Au2 Ge1 Hg1 S2 Se2 [C2] by PET-OMat-S+D3(BJ) (machine-learned potential) → G_Hill 9.43 GPa, modulus of elasticity (Hill average) 24.82 GPa, νH 0.317, speed of sound (longitudinal, polycrystalline) 2.135 km/s, S-wave velocity of the polycrystalline material 1.106 km/s, Debye temperature (elastic) 127.9 K
3R-copper(I) aluminate by HSE06 → ΔEf -2.2 eV atom⁻¹
NiSbSe [Pmn21] by r2SCAN → V/N 20 Å³/atom; vs experiment: NiSbSe (P213): volume = 18.79 Å³/atom (diffraction)
Ge1 Si3 Ta1 W1 [P4mm], (100) biaxial strain, ε = +1.6% by HSE06 → near-Fermi-level density of states (DOS, window half-width ≈ 0.2 eV) 0.200 states/eV per atom, strain energy 8.556 meV/atom, mean in-plane normal stress in the tension-positive convention 5.705 GPa
Zn4SSe3 [P3m1], -1.5% biaxial strain in the (0001) plane by HSE06 → calculated Eg 2.4 eV
Ag1 Pd2 Sr2 [Immm], applied [010]–[100] shear of +1.5% by TM → near-Fermi-level density of states (DOS, window half-width ≈ 0.2 eV) 0.345 states/eV per atom, strain energy 0.688 meV/atom, shear stress σs 0.602 GPa
ordered Al0.5In1.5SbBi [Fmm2] by PBEsol → S-wave velocity of the polycrystalline material 1.718 km/s, Debye temperature (elastic) 175.3 K
In1 La6 Sn3 [Pmm2] by HSE06 (remark: doubtful: it relaxed to a cell whose proportions differ from the given one's by over 8%) → ΔEf -0.7 eV atom⁻¹
ordered Zr0.5Ti0.5PtSi [P-4m2] by PBEsol → elastic constant C13 138.0 GPa, elastic constant C33 243.3 GPa, elastic constant C44 84.11 GPa, νH 0.321, speed of sound (longitudinal, polycrystalline) 5.389 km/s, S-wave velocity of the polycrystalline material 2.769 km/s
Al9 Mo2 Ti1 [Fmmm] by HISS → calculated Eg 0.0 eV
bismuthyl fluoride (BiOF) [R-3m] by LDA → calculated minimum direct band gap 3.131 eV; vs experiment: BiOF (P4/nmm): band gap = 3.64 eV
vacancy-ordered double perovskite cesium hexabromozirconate [Fm-3m] by LDA (remark: doubtful: it includes the strain energy of another functional's geometry) → ΔEf -2.0 eV atom⁻¹; vs experiment: formation enthalpy = -1665 kJ/mol, or -1.917 eV/atom (298 K)
Hf1 Mn1 Ti4 [C2/m] by r2SCAN → V/N 17 Å³/atom
Bi4 S7 Sn1 [P-3m1], +2.4% [11-20] uniaxial strain by PBE0 → calculated Eg 1.5 eV
Al1 C1 Sc3 [P63/mmc] by HSE06 → calculated Eg 0.0 eV
LiIrSe2 [R-3m], +1.5% biaxial strain in the (11-20) plane by LDA → strain energy 2.534 meV/atom, mean in-plane normal stress in the tension-positive convention 1.494 GPa
cubic perovskite BaSiO3 [Pm-3m] by PBEsol → ΔEf -2.7 eV atom⁻¹; vs experiment: BaSiO3 (P212121): formation enthalpy = -1623.6 kJ/mol (298 K)
ordered Cs0.5Rb0.5HS [Pm] by r2SCAN (remark: doubtful) → harmonic mean of the directional hole effective masses 1.245 m0
PdTe2 [Pa-3] by PET-OMAD-S (machine-learned potential) (remark: without LO-TO splitting) → maximum zone-center phonon frequency (no LO-TO splitting) 170 1/cm
LuC8 [P6/mmm], on the lattice of LaC8 by PBEsol → near-Fermi-level density of states (DOS, window half-width ≈ 0.2 eV) 0.258 states/eV per atom
Au3Zn [P63/mmc] by MACE-MPA-0 (machine-learned potential) → bulk modulus 124 GPa
MoPd2 [I4/mmm] by PBEsol → calculated Eg 0.0 eV
Nb1 Pt1 Ti2 [Fm-3m] by optB86b-vdW → ΔEf -0.6 eV atom⁻¹
Bi1 In1 Pt2 Ti2 [I-42d] by HSE06 → calculated Eg 1.2 eV
Ag1 Hg2 In1 Se4 [I-42m] by r²SCAN+SOC → V/N 29 Å³/atom
BiCrF6 [R-3] by r2SCAN → softest optical mode frequency at q = 0 (negative if unstable) 117.9 1/cm
ordered AlP0.25As0.25Sb0.5 [P3m1] by PBEsol → calculated Eg 0.3 eV
Ca1 Mg5 P4 [P-3m1], (0001) biaxial strain, ε = +2.4% by r2SCAN (remark: without LO-TO splitting) → maximum zone-center phonon frequency (no LO-TO splitting) 355 1/cm
Cs1 Ga1 H1 P1 [P3m1] by PET-MAD-S 1.6 (machine-learned potential) → bulk modulus 39 GPa
Sn2SiS2Se4 [P3m1], at 3 GPa by r²SCAN+D3(BJ) (remark: without LO-TO splitting) → maximum zone-center phonon frequency (no LO-TO splitting) 463 1/cm
TiWSi [I4mm] by HSE06 → ΔEf -0.4 eV atom⁻¹
Al1 Cl2 Cr1 O2 [Pmm2] by r²SCAN+rVV10 (remark: doubtful: it includes the strain energy of another functional's geometry) → ΔEf -2.4 eV atom⁻¹